crystal  symmetry  case  functional  remark  result  observed
Cd3SnS2Te2  P4/mmm  at 0.5 GPa  DFT-LDA  -  density of states within about 0.2 eV of the Fermi energy 0.215 states/eV per atom  -
BaAs2  P6/mmm  -  DFT-LDA  -  density of states within about 0.2 eV of the Fermi energy 0.519 states/eV per atom  -
hafnium tungsten carbide (HfWC)  P3m1  -  GGA-PBEsol  -  density of states within about 0.2 eV of the Fermi energy 0.363 states/eV per atom; average v$_F$ 2.261 10⁵ m/s; shear modulus (VRH average) 114.7 GPa; modulus of elasticity (Hill average) 298.1 GPa; single-crystal elastic constant C11 438.3 GPa; single-crystal elastic constant C12 161.0 GPa  -
CuInO2  P3m1  -  r²SCAN  -  density of states within about 0.2 eV of the Fermi energy 0.427 states/eV per atom; average v$_F$ 1.904 10⁵ m/s  -
intermetallic RhNiCuAl  P4mm  -  GGA-PBE  -  density of states within about 0.2 eV of the Fermi energy 0.721 states/eV per atom  -
SnHfS$_2$Se$_2$  -  freestanding sheet, at the lattice parameters of HfTiS$_2$Se$_2$  AM05  -  density of states within about 0.2 eV of the Fermi energy 0.180 states/eV per atom  -
PbTa$_4$C$_4$Sn  P3m1  at the lattice parameters of GeTa$_4$C$_4$Sn  LAK  -  density of states within about 0.2 eV of the Fermi energy 0.165 states/eV per atom  -
full-Heusler AlFeCo$_2$  -  -  PW91  doubtful  density of states within about 0.2 eV of the Fermi energy 0.252 states/eV per atom; spin polarisation of the electronic states near the Fermi level 71.31 %  -
intermetallic W$_2$CuPt  Pmm2  -  SCAN  -  density of states within about 0.2 eV of the Fermi energy 0.467 states/eV per atom; average v$_F$ 4.348 10⁵ m/s  -
zinc germanide (Zn$_5$Ge)  R32  under biaxial strain of +2.25% in the (0001) plane  GGA-PBE  -  density of states within about 0.2 eV of the Fermi energy 0.306 states/eV per atom; mean in-plane stress σ$_∥$ (positive = tensile) 1.541 GPa  -
indium gallium phosphide (InGaP$_2$)  R-3m  -  PW91+SOC  -  density of states within about 0.2 eV of the Fermi energy 0.556 states/eV per atom; average v$_F$ 6.657 10⁵ m/s  -
hafnium titanium nitride (HfTi$_3$N$_2$)  Amm2  under biaxial strain of +0.5% in the (010) plane  GGA-PBEsol  -  density of states within about 0.2 eV of the Fermi energy 0.482 states/eV per atom; energy relative to the unstrained structure 0.958 meV atom⁻¹; mean in-plane stress σ$_∥$ (positive = tensile) 2.421 GPa  -
niobium zirconium nitride (Nb$_2$Zr$_2$N$_3$)  I4/mmm  +2.4% [110] uniaxial strain  AM05  -  density of states within about 0.2 eV of the Fermi energy 0.460 states/eV per atom; energy relative to the unstrained structure 7.120 meV atom⁻¹; tension-positive uniaxial stress 7.561 GPa  -
hafnium titanium tungsten nitride (Hf$_2$TiWN$_4$)  P2/m  -  GGA-PBEsol  -  density of states within about 0.2 eV of the Fermi energy 0.337 states/eV per atom  -
CaCu5-type Co$_5$La  P6/mmm  under biaxial strain of +2% in the (0001) plane  GGA-PBE  -  density of states within about 0.2 eV of the Fermi energy 1.713 states/eV per atom; spin polarisation of the electronic states near the Fermi level -81.06 %; maximum spin magnetic moment on a single atom 1.549 μ_B; energy relative to the unstrained structure 4.947 meV atom⁻¹; mean in-plane stress σ$_∥$ (positive = tensile) 2.514 GPa  unstrained Co5La (P6/mmm): ordered moment = 1.76 μB (for Co, 293 K, time-of-flight neutron powder diffraction)
ruthenium cobalt nickel silicide (RuCoNiSi$_6$)  I4mm  -  BLYP  -  density of states within about 0.2 eV of the Fermi energy 0.395 states/eV per atom  -
intermetallic Cu$_6$PtGa  P4/mmm  under biaxial strain of -3% in the (110) plane, other dimensions fixed  RPBE  -  density of states within about 0.2 eV of the Fermi energy 0.336 states/eV per atom  -
PtWSe$_2$Te$_2$  P2/m  -  DFT-LDA  -  density of states within about 0.2 eV of the Fermi energy 0.606 states/eV per atom  -
niobium hydride (NbH)  I4/mmm  under biaxial strain of +1.5% in the (001) plane  DFT-LDA  -  density of states within about 0.2 eV of the Fermi energy 0.482 states/eV per atom; average v$_F$ 5.165 10⁵ m/s  -
zirconium vanadium nitride (ZrVN$_2$)  P4/mmm  +0.75% [110] uniaxial strain  GGA-PBEsol  -  density of states within about 0.2 eV of the Fermi energy 0.744 states/eV per atom; average v$_F$ 4.160 10⁵ m/s; spin polarisation of the electronic states near the Fermi level 35.19 %; maximum spin magnetic moment on a single atom 0.745 μ_B; energy relative to the unstrained structure 0.945 meV atom⁻¹; tension-positive uniaxial stress 3.861 GPa  -
Nb$_4$C$_2$PS  P-6m2  under biaxial strain of +1.2% in the (0001) plane  PW91  -  density of states within about 0.2 eV of the Fermi energy 0.409 states/eV per atom  -
barium gallium boride (BaGa$_2$B$_2$)  I4/mmm  -  GGA-PBE  -  density of states within about 0.2 eV of the Fermi energy 0.458 states/eV per atom; intraband plasma frequency ω$_p$ (isotropic average) 4.415 eV; ω$_p$ (basal plane) 4.847 eV; ħω_p,c 3.388 eV; ρ$_{0λ}$ averaged over transport directions 15.39 10⁻¹⁶ Ω m²; bulk resistivity × MFP, basal plane 12.96 10⁻¹⁶ Ω m²  -
tantalum niobium nitride (TaNb$_2$N$_3$)  P-3m1  under an applied pressure of 7.5 GPa  r²SCAN  -  density of states within about 0.2 eV of the Fermi energy 0.422 states/eV per atom  -
cesium lithium indium iodide (Cs$_2$LiInI$_6$)  P4/mmm  -  GGA-PBE  doubtful  density of states within about 0.2 eV of the Fermi energy 0.139 states/eV per atom  -